Simulation summary

DFT (r2SCAN) run on IrFe₂Na₃As₃ (Pmmn) finished: max. atomic moment = 2.90 Bohr magnetons, spontaneous magnetization = 0.00 T, absolute DOS spin polarization at EF = 0.00 %, energetic preference for ferromagnetism over the lowest-lying alternative ordering = -163 meV per magnetic atom
r²SCAN+rVV10 run on Mn₅CP₂ (Pmna) finished: max. atomic moment = 3.34 Bohr magnetons, spontaneous magnetization = 0.12 T, absolute DOS spin polarization at EF = 42 %
DFT (r2SCAN) run on La₃O₄ (P6₃/mmc) finished: volume per atom = 18.6 Å³ per atom
DFT (r2SCAN) run on A15 GaNb₃ (Pm-3n) finished: volume per atom = 17.2 Å³ per atom; vs lab value: volume 17.21 Å³/atom (diffraction)
DFT (r2SCAN) run on Ti₂Ba₂Te₅ (P-1) finished: volume per atom = 34.4 Å³ per atom
PET-MAD, harmonic, on a structure that the potential relaxed and DFT didn't run on NbTi₃Ge₂ (Pmm2) finished: wavenumber of the lowest-lying q = 0 optical phonon computed with an ML potential (negative for an unstable mode) = 88 cm-1, highest Γ-point phonon frequency without LO-TO splitting (machine-learning potential) = 329 cm-1, lowest phonon frequency at cell-doubling wavevectors from a machine-learning potential (negative if imaginary) = 46 cm-1, most negative phonon frequency (MLIP, 0 if no imaginary modes) = 0 cm-1, upper limit of the phonon spectrum predicted by an ML potential = 361 cm-1, average vibrational frequency calculated with a machine-learned force field = 204 cm-1
r²SCAN+U+rVV10 run on Ni2O2·H2O (P-1) finished: ρ_calc = 4.90 g/cm^3, energy above the convex hull of competing phases = 87 meV per atom
DFT (r2SCAN) run on Nb₄BaK₃O₁₂ (Im-3m) finished: incompressibility = 193 GPa